DFT results

rSCAN run on Mn5Si3-type Ti5Si3, germanium replacing silicon, dopant: Ge, 16.7% finished: density of states within about 0.4 eV of the Fermi energy = 0.647 states/eV per atom
DFT (PBE) run on Sn3Si3CGe5 (P3m1, No. 156), antimony replacing germanium (site 3 of 5), substitution level 1/15 (remark: doubtful: it includes the strain energy of another functional's geometry) finished: substitutional energy = 0.83 eV
HSE06@PBE run on MoSSe (Cm, No. 8), ultrathin sheet, layer number N = 1 finished: calculated bandgap = 2.00 eV; vs lab value: MoSSe (P3m1): band gap 1.96 eV (film, 1 layer, 13 K, scanning tunnelling spectroscopy)
DFT (PBEsol) run on Ta2NbC3 (P-3m1), (10-10) surface, 8.2 Å film finished: work function Φ = 4.28 eV
rSCAN run on B20 CoSi (P213) finished: calculated E_gap (HOMO-LUMO) = 0.000 eV
rev-vdW-DF2 run on CoNiAsI (P3m1), sheet, 1 layer (remark: doubtful) finished: work function Φ = 3.91 eV
DFT-LDA run on Fe3NiAu4 (P2/m, No. 10) finished: magnetization M = 1.05 Bohr magnetons per atom
r2SCAN meta-GGA run on rutile-type SiO2, (100) slab, slab thickness = 6.3 Å finished: surface energy σ = 1.37 J m-2; vs lab value: SiO2 (phase not stated): mean surface energy 0.287 J/m² (surface free energy in vacuo)
DFT (PBEsol) run on TaMoN2 (Imm2), (100) surface, 5.8 Å film finished: work function Φ = 3.86 eV
HSE06 hybrid DFT run on SiGe (P-3m1, No. 164), (11-20) slab, slab thickness 7.9 Å, H-passivated finished: calculated bandgap = 2.10 eV; vs lab value: Si0.5Ge0.5 (alloy, amorphous): optical gap 1.45 eV (film, hydrogenated a-Si,Ge:H, about 50 at.% Ge, glow discharge, Tauc plot)
DFT (PBEsol) run on rhombohedral MoB2 finished: density of states within about 0.4 eV of the Fermi energy = 0.289 states/eV per atom
r2SCAN meta-GGA run on GaAl4AsSb4 (P1, No. 1), (010) slab, slab thickness = 8.7 Å finished: surface energy σ = 0.65 J m-2
DFT (PBE) run on BaCdOSe (Pm, No. 6) finished: formation energy per atom = -1.53 eV per atom
DFT (PBEsol) run on Ge9Si (R3m, No. 160) finished: length of lattice vector a = 3.994 angstrom, c = 48.84 angstrom
rev-vdW-DF2 run on 2H-WTe2 (P6_3/mmc, No. 194) finished: calculated largest energy gap near the Fermi level = 0.784 eV, calculated E_gap (HOMO-LUMO) = 0.784 eV; vs lab value: WTe2 (6-layer polytype, Pmn21): band gap 0.03 eV (film, doped, 2 layers, 10 K, ARPES)
DFT (PBE) run on TiVCo2Si2 (P2_1/m, No. 11), (010) slab, slab thickness = 5.4 Å finished: calculated bandgap = 0.00 eV
DFT (PBE) run on AuIn4 (Ccce), (110) surface, 11.4 Å film finished: work function Φ = 3.99 eV
HSE06@PBE run on ZrO2 (Pca21), (100) surface, 10.5 Å film finished: electron affinity (EA) = 3.10 eV; vs lab value: ZrO2 (phase not stated): electron affinity 2.07 eV
r2SCAN+D3(BJ) run on Ga4TeSeS2 (Cm, No. 8) finished: hole effective mass (harmonic mean over directions) = 0.423 mₑ
MACE-MPA-0 (machine-learned potential) run on HfGeSi4N8 (Pm, No. 6) finished: bulk modulus = 192 GPa
r2SCAN meta-GGA run on CoNiAl2 (P4/mmm, No. 123), (110) slab, slab thickness = 10.2 Å (remark: doubtful: it includes the strain energy of another functional's geometry) finished: surface energy σ = 2.06 J m-2
DFT-LDA run on WMoO6 (P4mm, No. 99), neutral molybdenum monovacancy, 32-atom supercell (remark: doubtful: the moment doesn't fit the electron count, so bands are partly filled on this k-mesh) finished: total spin moment per cell = 0.815 μB, largest local spin magnetic moment μ_spin = 0.147 μB
DFT (PBEsol) run on W6C5 (C2/m, No. 12), (110) slab, slab thickness = 4.4 Å finished: work function Φ = 4.34 eV
DFT-LDA run on In2GaAl2As5 (Cm, No. 8) (remark: doubtful: it includes the strain energy of another functional's geometry) finished: formation energy per atom = -0.35 eV per atom